Calculated properties

β-beryllia, +4.5% uniaxial strain along [100], other dimensions held by HISS -> theoretical smallest direct gap 9.920 eV; vs measured: unstrained BeO (wurtzite, P63mc): band gap = 10.6 eV
orthorhombic ordered CsMg$_{0.5}$Zn$_{0.5}$As$_{0.75}$P$_{0.25}$ (Fmm2) by r²SCAN -> theoretical smallest direct gap 0.979 eV